DFT results

RePtS4 (space group P2/m, #10); LDA; enthalpy of formation: -0.55 eV atom⁻¹
Cu (space group Fm-3m); r²SCAN; D(E) averaged from about 0.2 eV below to about 0.2 eV above EF: 0.284 states/eV per atom; average vF: 11.50 10⁵ m/s
IrNb (space group P4/mmm); PBE; D(E) averaged from about 0.4 eV below to about 0.4 eV above EF: 0.843 states/eV per atom
Sn2HfTiO6 (space group Amm2, #38); r²SCAN; enthalpy of formation: -2.63 eV atom⁻¹
KLiTe (space group P4/nmm, #129), (001) biaxial strain, ε = +1.5%; PBEsol; conduction-band effective mass: 0.24 mₑ
zinc-blende CdTe (space group F-43m), -1% uniaxial strain along [111]; PBE; lowest optical-branch frequency at the BZ center (negative for an imaginary mode): 130.9 cm⁻¹
IrCo3 (space group Pmm2, #25); PBEsol; atomic volume: 11.5 Å³ per atom
GaAlAsSb (space group P3m1, #156), uniaxially strained by +1.6% along [0001]; PBE; lowest optical-branch frequency at the BZ center (negative for an imaginary mode): 53.98 cm⁻¹
MnFeGe (space group P63/mmc), -1% biaxial strain in the (0001) plane; LDA; D(E) averaged from about 0.2 eV below to about 0.2 eV above EF: 0.777 states/eV per atom; degree of spin polarisation around EF: 2.65 %; largest local magnetic moment (spin contribution): 1.988 μ_B; ΔE vs. the undeformed cell: 4.185 meV/atom; average of the two in-plane principal stresses (tension taken as positive): -5.840 GPa
CoNiGeSi (space group P21, #4); PET-OMat-S (machine-learned potential); G_VRH: 65.33 GPa; Hill-averaged Young's modulus: 173.7 GPa
In2Ga2AlN5 (space group R3m); SevenNet-0 (machine-learned potential); enthalpy of formation: -0.11 eV atom⁻¹
hexagonal La2O3, uniaxially strained by +1% along [1-100]; PBE; atomic volume: 16.7 Å³ per atom [observed: unstrained La2O3 (Ia-3): volume 18.62 Å³/atom (diffraction)]
Sn2GeSeTe2 (space group P3m1); PBE; bulk modulus B0: 30 GPa
Sn2GeSi (space group P-4m2, #115), (001) biaxial strain, ε = -1.5%; GFN1-xTB (tight binding); atomic volume: 27.6 Å³ per atom
YScAl2N4 (space group C2/m, #12); LDA; atomic volume: 10.4 Å³ per atom
AlB3N4 (space group Pmm2), at 2 GPa; PBE+D3(BJ); a: 2.632 Å; b-axis length: 6.309 Å; c: 4.696 Å; crystal density: 2.458 g cm⁻³; average nearest-neighbor distance ⟨dNN⟩: 1.496 Å; distance from boron to the closest atom in its first coordination shell: 1.363 Å
TiSiTe2 (space group Pmm2); rev-vdW-DF2; crystal density: 5.505 g cm⁻³; average nearest-neighbor distance ⟨dNN⟩: 2.712 Å; a: 3.735 Å; b-axis length: 3.760 Å; c: 7.112 Å; Te-site bond distance averaged over the first neighbor shell: 2.863 Å
CuCdZn4O6 (space group Cm, #8); r²SCAN (remark: doubtful: it includes the strain energy of another functional's geometry); enthalpy of formation: -1.32 eV atom⁻¹
MgZnSe2 (space group P3m1, #156); r²SCAN; conduction-band effective mass: 0.16 mₑ
BiSbTe3 (space group R3m), -0.75% biaxial strain in the (0001) plane; PBE+D3(BJ); lowest optical-branch frequency at the BZ center (negative for an imaginary mode): 46.61 cm⁻¹
Si3C2Ge (space group P3m1, #156), under 3 GPa pressure; rev-vdW-DF2; atomic volume: 13.5 Å³ per atom
NbP (space group Fm-3m, #225); WC (remark: doubtful: it includes the strain energy of another functional's geometry); relative energy vs. the I41md polymorph: 408.3 meV/atom
Ti2GeSi3 (space group C222, #21), +1.8% shear, axes [010] and [001]; MACE-MPA-0 (machine-learned potential); ΔE vs. the undeformed cell: 0.962 meV/atom; τ: 1.165 GPa
BaSr2P2O8 (space group R-3m), +4.5% biaxial strain in the (0001) plane; PBE; a: 5.768 Å; c: 19.99 Å; crystal density: 4.346 g cm⁻³; average nearest-neighbor distance ⟨dNN⟩: 1.792 Å; distance from phosphorus to the closest atom in its first coordination shell: 1.555 Å; longest P–neighbour distance in the first coordination sphere: 1.572 Å
InMnO3 (space group Pnma, #62); PET-OMat-S (machine-learned potential); lowest optical-branch frequency at the BZ center (negative for an imaginary mode): -96.35 cm⁻¹
GaB4P5 (space group Cm, #8), (001) biaxial strain, ε = -1.2%; LAK (remark: doubtful); mh* (harmonic average over directions): 0.309 mₑ
cubic ReO3, under 5 GPa pressure; SCAN (remark: doubtful); D(E) averaged from about 0.2 eV below to about 0.2 eV above EF: 0.206 states/eV per atom
Sr4MgTi3O10 (space group I-4m2); PBEsol; atomic volume: 13.0 Å³ per atom
As2STe2 (space group Cm, #8); rev-vdW-DF2; atomic volume: 26.6 Å³ per atom
cubic SbNa3 (space group Fm-3m, #225); PBE+D3(BJ); enthalpy of formation: -0.45 eV atom⁻¹ [observed: SbNa3 (P63/mmc): formation enthalpy -0.5506 eV/atom (solution calorimetry in 1 M HCl)]
Li2VO3 (space group Cc, #9); PET-OMat-S (machine-learned potential); lowest optical-branch frequency at the BZ center (negative for an imaginary mode): 156.7 cm⁻¹
Ag2I3 (space group R-3c), at 1.5 GPa; GFN1-xTB (tight binding); atomic volume: 31.4 Å³ per atom